Calculated properties

We ran hybrid DFT (HSE06) on a substitutional Cd impurity at the Zr site in orthorhombic calcium zirconate (Pnma, no. 62) (site fraction 1/8) and found that its lattice parameter a is 5.766 Å, its b lattice parameter is 8.018 Å, its lattice parameter c is 5.578 Å, its mean distance between the dopant and its 6 nearest neighbours is 2.160 Å and its relative change in volume per atom is 0.385 %.
When a (110) film of HfTa2Mn3 (about 9 Å thick) is calculated with DFT-PBEsol, the lattice parameter a is 4.313 Å, the b lattice parameter is 9.195 Å, the mean NN distance is 2.566 Å and the geometric thickness (center to center of the outermost atoms) is 6.799 Å.
When Sn substituting for Al in In3AlPAs3 (Pm) (1 in 4) is calculated with DFT (r2SCAN), the lattice parameter a is 7.317 Å, the b lattice parameter is 4.262 Å, the lattice parameter c is 7.320 Å, the mean distance between the dopant and its 4 nearest neighbours is 2.692 Å and the relative change in volume per atom is 2.273 %.
When MgZnO2 (Pmmn) is calculated with DFT-PBEsol, the lattice parameter a is 3.008 Å, the b lattice parameter is 4.241 Å, the lattice parameter c is 5.987 Å, the crystal density is 5.291 g/cc, the mean NN distance is 2.105 Å and the average distance from Zn to its 6 nearest neighbors is 2.136 Å.
We ran DFT (r2SCAN) on Bi5 La8 Si1 (I-4, no. 82) and found that its lattice parameter a is 9.762 Å and its lattice parameter c is 9.860 Å.
We ran DFT (r2SCAN) on C1 Ge2 (P21, no. 4) and found that its lattice parameter a is 3.453 Å, its b lattice parameter is 5.780 Å and its lattice parameter c is 9.345 Å.
We ran hybrid DFT (HSE06) on a substitutional Ba impurity at the Mg site in geikielite (magnesium titanate) (R-3, no. 148) (site fraction 1/14) and found that its lattice parameter a is 5.092 Å, its lattice parameter c is 13.98 Å, its mean distance between the dopant and its 6 nearest neighbours is 2.505 Å and its relative change in volume per atom is 2.806 %.
When Se substituting for P (site 4 of 4) in In2Ga3P4Sb (Cm) (1 in 12) is calculated with DFT (r2SCAN), the lattice parameter a is 7.134 Å, the b lattice parameter is 4.118 Å, the lattice parameter c is 16.87 Å, the mean distance between the dopant and its 4 nearest neighbours is 2.673 Å and the relative change in volume per atom is 1.652 %.
When a substitutional Pb impurity at the Al site in ordered Ga0.75Al0.25Sb (C2221, no. 20) (site fraction 1/4) is calculated with DFT (r2SCAN), the lattice parameter a is 12.39 Å, the b lattice parameter is 12.39 Å, the lattice parameter c is 6.198 Å, the mean distance between the dopant and its 4 nearest neighbours is 2.928 Å and the relative change in volume per atom is 2.605 %.
We ran DFT (r2SCAN) on Ag6 Mg1 Y1 (C2/m, no. 12) and found that its lattice parameter a is 9.391 Å, its b lattice parameter is 4.234 Å and its lattice parameter c is 8.450 Å.
We ran hybrid DFT (HSE06) on SrTeO4 (C2/c) and found that its lattice parameter a is 7.375 Å, its b lattice parameter is 11.49 Å and its lattice parameter c is 4.958 Å.
We ran DFT (r2SCAN) on a substitutional Pt impurity at the Ni site (6-fold site) in Co1 Ni2 Pd1 Si4 (Pm, no. 6) (12.5% Pt-doped) and found that its lattice parameter a is 5.300 Å, its b lattice parameter is 3.305 Å, its lattice parameter c is 5.816 Å, its mean distance between the dopant and its 6 nearest neighbours is 2.420 Å and its relative change in volume per atom is 1.794 %.
We ran DFT (r2SCAN) on Ag substituting for Mg in zinc-blende MgSe (F-43m) (1 in 27) and found that its lattice parameter a is 5.950 Å, its mean distance between the dopant and its 4 nearest neighbours is 2.636 Å and its relative change in volume per atom is 0.148 %.
We ran hybrid DFT (HSE06) on a substitutional P impurity at the C site in Ba1 C1 I1 N1 O1 (Pnma, no. 62) (site fraction 1/8) and found that its lattice parameter a is 8.652 Å, its b lattice parameter is 4.660 Å, its lattice parameter c is 12.09 Å, its mean distance between the dopant and its 2 nearest neighbours is 1.521 Å and its relative change in volume per atom is 0.997 %.
We ran DFT (r2SCAN) on Hg substituting for Zn in wurtzite ZnTe (P63mc) (1 in 18) and found that its lattice parameter a is 4.330 Å, its lattice parameter c is 7.128 Å, its mean distance between the dopant and its 4 nearest neighbours is 2.806 Å and its relative change in volume per atom is 1.222 %.
We ran DFT (r2SCAN) on a substitutional Ag impurity at the Mg site in Al7 Ba2 Mg1 (P-4m2, no. 115) (site fraction 1/4) and found that its lattice parameter a is 4.578 Å, its lattice parameter c is 11.53 Å, its mean distance between the dopant and its 4 nearest neighbours is 2.663 Å and its relative change in volume per atom is -0.814 %.
When ordered ZrBr0.5Cl2.5 (Amm2, no. 38) is calculated with r²SCAN+D3(BJ), the lattice parameter a is 6.090 Å, the b lattice parameter is 10.99 Å and the lattice parameter c is 6.521 Å.
When Al2 Ge2 O7 (C2/c, no. 15) is calculated with DFT (r2SCAN), the lattice parameter a is 7.161 Å, the b lattice parameter is 7.741 Å, the lattice parameter c is 9.723 Å, the crystal density is 4.093 g/cc, the mean NN distance is 1.741 Å and the angle between the a and c axes of the conventional cell is 110.4 deg. In experiments on Al2 Ge2 O7 (C2/c), a = 7.132, b = 7.741, c = 9.702 Å (diffraction structure refinement, on the paper's own axes).
When ordered Mg0.4Hg0.2Zn0.4Se (I-4m2, no. 119) is calculated with DFT (r2SCAN), the lattice parameter a is 4.142 Å and the lattice parameter c is 29.62 Å.
We ran DFT (r2SCAN) on a substitutional Cl impurity at the Br site (site 3 of 4) in Br12 C1 Sc7 (R3, no. 146) (site fraction 1/24) and found that its lattice parameter a is 13.73 Å, its lattice parameter c is 9.226 Å, its mean distance between the dopant and its 3 nearest neighbours is 2.752 Å and its relative change in volume per atom is -0.522 %.
We ran DFT (r2SCAN) on a substitutional In impurity at the Si site in K1 La1 Se4 Si1 (P21, no. 4) (site fraction 1/4) and found that its lattice parameter a is 7.016 Å, its b lattice parameter is 6.861 Å, its lattice parameter c is 9.161 Å, its mean distance between the dopant and its 4 nearest neighbours is 2.558 Å and its relative change in volume per atom is 0.688 %.
We ran DFT (r2SCAN) on post-perovskite calcium iridate and found that its lattice parameter a is 3.184 Å, its b lattice parameter is 9.805 Å, its lattice parameter c is 7.328 Å, its crystal density is 8.138 g/cc, its mean NN distance is 2.079 Å and its average distance from Ir to its 6 nearest neighbors is 2.028 Å. In the lab, CaIrO3 (Cmcm) shows a = 3.147, b = 9.866, c = 7.302 Å (diffraction, on the paper's own axes).
We ran DFT (r2SCAN) on ordered TiVGe0.5Si0.5 (P4mm, no. 99) and found that its lattice parameter a is 3.548 Å and its lattice parameter c is 6.986 Å.
We ran DFT (r2SCAN) on a substitutional Al impurity at the Sn site in Ge1 Sn2 Te4 (P-1, no. 2) (site fraction 1/10) and found that its lattice parameter a is 4.179 Å, its b lattice parameter is 7.358 Å, its lattice parameter c is 8.303 Å, its mean distance between the dopant and its 6 nearest neighbours is 2.891 Å and its relative change in volume per atom is -0.600 %.
When a substitutional Si impurity at the C site in orthorhombic dimolybdenum carbide (site fraction 1/8) is calculated with DFT (r2SCAN), the lattice parameter a is 4.769 Å, the b lattice parameter is 6.103 Å, the lattice parameter c is 5.343 Å, the mean distance between the dopant and its 6 nearest neighbours is 2.336 Å and the relative change in volume per atom is 4.096 %.
When C2 N3 Nb4 V1 (Amm2, no. 38) is calculated with DFT (r2SCAN), the lattice parameter a is 2.827 Å, the b lattice parameter is 2.961 Å and the lattice parameter c is 25.48 Å.
We ran DFT (r2SCAN) on a substitutional Pt impurity at the Ni site (4-fold site) in Ca2 Ni3 Si4 Zn1 (C222, no. 21) (site fraction 1/9) and found that its lattice parameter a is 5.654 Å, its b lattice parameter is 5.659 Å, its lattice parameter c is 9.752 Å, its mean distance between the dopant and its 4 nearest neighbours is 2.502 Å and its relative change in volume per atom is 1.062 %.
When As substituting for Si (5-fold site) in Y2NbIr4Si3 (P-4m2) (1 in 12) is calculated with DFT (r2SCAN), the lattice parameter a is 4.085 Å, the lattice parameter c is 10.42 Å, the mean distance between the dopant and its 5 nearest neighbours is 2.480 Å and the relative change in volume per atom is 0.405 %.
When Cl substituting for Se in Co2AuSe4 (I41/amd) (1 in 16) is calculated with DFT-PBEsol, the lattice parameter a is 7.138 Å, the lattice parameter c is 10.10 Å, the mean distance between the dopant and its 4 nearest neighbours is 2.453 Å and the relative change in volume per atom is 0.160 %.
When Al (aluminum) (P4132, no. 213) is calculated with DFT (r2SCAN), the lattice parameter a is 6.901 Å.
When ordered GeS0.375Se0.125Te0.5 (P1, no. 1) is calculated with DFT-PBEsol, the lattice parameter a is 3.975 Å, the b lattice parameter is 9.105 Å and the lattice parameter c is 10.99 Å.
When Bi1 K4 O12 Ta3 (Im-3m, no. 229) is calculated with DFT (r2SCAN), the lattice parameter a is 8.056 Å.